Calculated properties

rock-salt CdS by PBEsol → crystal density 6.104 g/cc, avg. NN distance rNN 2.699 Å, a 5.397 Å, shortest Cd–X distance (X any atom) 2.699 Å [experiment: a = 5.464 Å (powder); CdS (P63mc): density = 4.9 g/cm³]